Simulation summary

Formula & Symmetry & System & Functional & Remark & Result & measured \\
\hline
BaSrLa2V2O8 & Amm2, orthorhombic & - & HSEsol & - & net moment 0.29 μB per atom & - \\
HfTiSi2O8 & Pm, monoclinic & N(O) center (site 8 of 8), 1-in-32 replacement & r2SCAN & - & net spin moment of the cell 1 μB; largest spin moment on one atom 0.669 μB & - \\
L12 Fe3Pt & Pm-3m, cubic & vanadium substitutional on iron, 1-in-24 replacement & r2SCAN & doubtful & density of states within about 0.4 eV of the Fermi level 0.809 states/eV per atom; spin polarisation near the Fermi level -68.83 %; net spin moment of the cell 66.16 μB; largest spin moment on one atom 2.969 μB & - \\
C15 YbPt2 & - & Au(Pt) center, 1-in-16 replacement & r2SCAN & - & lattice constant a 7.635 Å; mean distance from the doped site to its 6 nearest neighbours 2.720 Å; change in volume per atom 0.667 % & - \\
gamma′-TiCo3 & - & Zn(Ti) center, 1-in-8 replacement & r2SCAN & doubtful & density of states within about 0.4 eV of the Fermi level 0.748 states/eV per atom; spin polarisation near the Fermi level -84.06 %; net spin moment of the cell 24.27 μB; largest spin moment on one atom 1.418 μB & - \\
Pt5NiCu6 & Immm, orthorhombic & - & mTASK & - & density of states within about 0.4 eV of the Fermi level 0.967 states/eV per atom & - \\
AuCu2InSn4 & P-3m1 & (11-20) surface, 10.8 Å film & BEEF-vdW & - & work function 4.46 eV & - \\
L12 MgPt3 & - & (111) surface plane, 11.3 Å thin film & r2SCAN & - & density of states within about 0.2 eV of the Fermi level 0.872 states/eV per atom & - \\
TaW5Mo3 & P-1, triclinic & Nb(Ta) center, 1-in-4 replacement & HISS & - & density of states within about 0.4 eV of the Fermi level 0.310 states/eV per atom & - \\
Ge7Si & Pm & neutral Ge vacancy (site 4 of 7), 32-atom cell & HSE06 & - & computed gap between filled and empty levels 0.000 eV & - \\
Mg2LaPt & Cmcm, orthorhombic & - & PBEsol & - & lowest optical phonon at the zone centre (negative if imaginary) 59.52 cm⁻¹ & - \\
Pd2Ni3 & R-3m, rhombohedral & (10-11) surface plane, 4.5 Å thin film & PBEsol & - & surface energy 2.17 J/m² & - \\
Hf6Zr2N & Fm-3m, cubic & (111) surface plane, 20.6 Å thin film & HSE06 & doubtful: it includes the strain energy of another functional's geometry & surface energy 1.90 J/m² & - \\
zircon gadolinium orthovanadate & - & Ti(Gd) center, 1-in-6 replacement & HSE06 & doubtful & computed widest gap near the Fermi level 2.245 eV & - \\
CoCuAl & P3m1, trigonal & Co(Al) (q = 0) center, 27-atom supercell, referenced to the pure elements & r2SCAN & - & defect formation energy -0.15 eV & - \\
lithium hexachloroiridate(IV) & R-3, rhombohedral & 2D sheet, 1-layer & HSE06 & - & ionization potential 7.97 eV & - \\
K3CuC4N4 & R3c & - & PBEsol+DMFT & - & largest lasting moment of a d shell in the paramagnet 0.006 μB; largest instantaneous moment of a d shell 0.434 μB & - \\
MnRh2Al & Fm-3m, cubic & (110) surface plane, 6.3 Å thin film & r2SCAN & - & mean distance to the nearest neighbour 2.549 Å; distance between the film's outermost nuclei 4.436 Å; shortest distance between two atoms 2.505 Å & - \\
Al2B3P4As & R3m, rhombohedral & (11-20) surface plane, 6.9 Å thin film & HISS & - & computed smallest direct gap 1.957 eV & - \\
Cd2P3I & C2/c, monoclinic & - & r2SCAN & - & lattice constant a 8.317 Å; lattice constant b 9.358 Å; lattice constant c 7.579 Å & a = 8.255, b = 9.304, c = 7.514 Å (on the paper's own axes) \\
CaPtH4 & Immm, orthorhombic & (100) surface plane, 11.6 Å thin film & r2SCAN & - & surface energy 0.61 J/m² & - \\
Hf2Ir & I4/mcm, tetragonal & Ag(Ir) center, Ag doping level: 25% & LAK & - & density of states within about 0.4 eV of the Fermi level 0.967 states/eV per atom & - \\
SrB2MnO6 & R-3, rhombohedral & - & r2SCAN+rVV10 & - & largest spin moment on one atom 2.670 μB & - \\
Sn2SSe2Te & Imm2, orthorhombic & (110) surface plane, 5.4 Å thin film & N12 & doubtful: it includes the strain energy of another functional's geometry & surface energy 0.14 J/m² & - \\
AgSnBi & F-43m, cubic & Mg(Ag) center, 1-in-8 replacement & r2SCAN & - & lattice constant a 6.927 Å; mean distance from the doped site to its 8 nearest neighbours 3.045 Å; change in volume per atom 0.996 % & - \\
Sb2OSTe & C2/m, monoclinic & - & rev-vdW-DF2 & - & energy of formation -0.63 eV per atom & - \\
barium molybdate(VI) & C2/c, monoclinic & - & PBEsol & - & median energy of the optical transitions 7.677 eV & - \\
barium tungsten oxide & C2/c, monoclinic & Sb(W) center, 1-in-4 replacement & r2SCAN & - & net spin moment of the cell 1 μB; largest spin moment on one atom 0.177 μB & - \\
NaGdSe2 & R-3m, rhombohedral & - & HSEsol & - & computed band gap 2.25 eV & - \\
Hf2V2C3 & C2/m & Zr substituting for Hf, 1 in 10 & r2SCAN & - & substitution energy 0.09 eV & - \\
Rh5PtNi2 & Cm, monoclinic & - & r2SCAN & - & density of states within about 0.4 eV of the Fermi level 1.163 states/eV per atom; spin polarisation near the Fermi level -17.90 %; largest spin moment on one atom 1.066 μB & - \\
In3BiTe4 & I4/mmm, tetragonal & V(Bi) (q = 0) center, 32-atom host supercell & r2SCAN+SOC & - & density of states within about 0.4 eV of the Fermi level 0.441 states/eV per atom & - \\